| Formula | Space group | Case | measured | Theory | Remark | Result |
|---|---|---|---|---|---|---|
| BPO₄ | P2₁, monoclinic | at 15 GPa | - | r²SCAN+D3(BJ) | doubtful: it includes the strain energy of another functional's geometry | enthalpy relative to the P3121 structure 80.88 meV/atom |
| GdFeGa₂ | Cmmm, orthorhombic | - | - | DFT (PBE) | - | formation energy -0.41 eV per atom |
| Cu₆AlPb | Pmm2, orthorhombic | - | - | DFT (PBEsol) | - | density 9.466 g/cm³; mean distance to the nearest neighbour 2.542 Å; lattice constant a 4.211 Å; lattice constant b 5.589 Å; lattice constant c 4.588 Å; mean distance from the Pb site to its 12 nearest neighbours 2.765 Å |
| rock-salt LaN | Fm-3m | - | volume = 18.50 Å³/atom (diffraction) | DFT (PBE) | - | volume 18.7 Å³ per atom |